Calculated properties

Au₃ClCsSb in P3m1 was studied in PBEsol, where its hole mass (harmonic mean over directions) equals 0.317 m_e. HfZr3O8 in I-42m was studied in r2SCAN (remark: doubtful: it includes the strain energy of another functional's geometry), where its energy of formation equals -3.80 eV/atom. GaLuO₃ in P6₃/mmc (+0.5% biaxial strain in the (0001) plane) was studied in PBE, where its volume equals 12.5 Å³/atom. Within mBJ, β-lead fluoride is found to have a calculated band gap of 5.88 eV. As measured, it has a band gap of 5.0 eV (CaF2 type, approximate). rock-salt manganese sulfide (at 3 GPa) was studied in LDA (remark: not the ground state; without LO-TO splitting), where its top optical phonon equals 300 cm-1. In the lab, MnS (rock salt, Fm-3m) at ambient pressure shows a highest zone-centre phonon of 185 cm⁻¹ (infrared reflectance). Within PBEsol, Fe₂LaO₆Y in P4/mmm is found to have a net moment of 0.58 μB/atom. Within PW91, GaInTe₂ in P4/mmm is found to have a lowest optical phonon at the zone centre (negative if imaginary) of 38.52 cm⁻¹. Within PBEsol, Au₄InSn in C2 is found to have a volume of 19.4 Å³/atom. α-silicon nitride in P31c was studied in LDA, where its calculated band gap equals 4.49 eV. When it is measured, the optical gap is 5.6 eV (powder, diffuse reflectance edge). CuAu-ordered AsGa₂P in P4̄m2 was studied in r2SCAN, where its volume equals 21.5 Å³/atom. FeIP in Pmn2₁ (-2% uniaxial strain along [010]) was studied in PBEsol, where its lowest optical phonon at the zone centre (negative if imaginary) equals 119.5 cm⁻¹. Within rev-vdW-DF2, hexagonal GST (+1% uniaxial strain along [11-20]) (remark: doubtful: the gap is so narrow that the bands may be inverted) is found to have a mean electron mass of 0.09 m_e. C₂HfN₂Nb₂Ti in P3m1 (+2% uniaxial strain along [11-20]) was studied in r2SCAN, where its lattice constant a equals 3.075 Å, its lattice constant c equals 10.67 Å, its density equals 8.711 g/cm³, its mean distance to the nearest neighbour equals 2.189 Å, its shortest distance from Hf to its first shell of neighbours equals 2.225 Å and its longest distance from Hf to its first shell of neighbours equals 2.292 Å. Within PBE, NiPt₃Si₄ in Pm (-2.4% biaxial strain in the (001) plane) is found to have a density of states within about 0.2 eV of the Fermi level of 0.323 states/eV per atom, an energy relative to the unstrained cell of 14.42 meV/atom and a mean in-plane stress, positive in tension of -6.647 GPa. Hf3ZrO8 in Pmm2 was studied in HSEsol, where its calculated smallest direct gap equals 6.147 eV. BrCl₄Li₅ in I4/mmm (at 16 GPa) was studied in HSE03, where its calculated band gap equals 7.28 eV.